Calculated properties

Q: What does MACE-MPA-0 (machine-learned potential) give for orthorhombic silicon dioxide (SiO2) [Ama2]?
A: The volume is 15.9 Å³ per atom.
Experimentally, SiO2 (P3221) has a volume of 12.56 Å³/atom (diffraction).

Q: What does r2SCAN give for tetragonal As2In5N3 [I4/mmm]?
A: The volume is 17.6 Å³ per atom.

Task: estimate the LAK result for orthorhombic N2OSSb2Th4 [C222].
Answer: hole mass (harmonic mean over directions) 0.319 m_e

Task: estimate the OFR2 result for tetragonal Ba2P3Pd2Pt2 [I-4m2].
Answer: calculated band gap 0.00 eV

Task: estimate the PBEsol result for trigonal PbSeTeZn [P3m1].
Answer: formation energy -0.30 eV per atom

Q: What does DD-RSH-CAM give for SbCl5 [P63/mmc] (at 1.5 GPa)?
A: The calculated band gap is 4.43 eV.

Task: estimate the PBEsol result for rhombohedral Co3GaSc2 [R-3m].
Answer: density of states within about 0.2 eV of the Fermi level 1.278 states/eV per atom

Task: estimate the PBEsol result for tetragonal CoFe5Ni2 [I4/mmm] (+2% (001) biaxial strain, out-of-plane dimension fixed).
Answer: magnetic moment 1.95 μB per atom

Task: estimate the mBEEF result for trigonal CoMoW [P3m1].
Answer: density of states within about 0.2 eV of the Fermi level 0.675 states/eV per atom, mean Fermi velocity 5.050 10⁵ m/s, spin polarisation near the Fermi level 5.40 % and largest spin moment on one atom 1.673 μB

Task: estimate the HSE06 result for monoclinic gallia (Ga2O3) [C2/m].
Answer: calculated band gap 2.91 eV
Experiment gives Ga2O3 (β, C2/m) a band gap of 4.7 eV.

Q: What does r2SCAN+D3(BJ) give for monoclinic HfSe4Zr [P2/m]?
A: The density is 6.407 g/cm³, the mean distance to the nearest neighbour is 2.667 Å, the lattice constant a is 6.184 Å, the lattice constant b is 3.764 Å, the lattice constant c is 6.520 Å and the β of the conventional cell is 90.01 °.

Task: estimate the r2SCAN result for rhombohedral Ba3O9Te2 [R-3m].
Answer: bulk modulus 102 GPa

Q: What does WC give for tetragonal CCoY [P42/mmc]?
A: The magnetic moment is 0.12 μB per atom.

Task: estimate the LDA result for monoclinic CdPb2S2Se2Sn [Pm] (remark: doubtful: it includes the strain energy of another functional's geometry).
Answer: formation energy -0.58 eV per atom

Task: estimate the MACE-MPA-0 (machine-learned potential) result for tetragonal Br5IrK2 [P4/mmm].
Answer: formation energy -1.12 eV per atom

Task: estimate the r2SCAN+rVV10 result for tetragonal MnNbNi2 [I4/mmm].
Answer: density of states within about 0.2 eV of the Fermi level 0.634 states/eV per atom, mean Fermi velocity 3.955 10⁵ m/s, spin polarisation near the Fermi level -51.53 % and largest spin moment on one atom 2.987 μB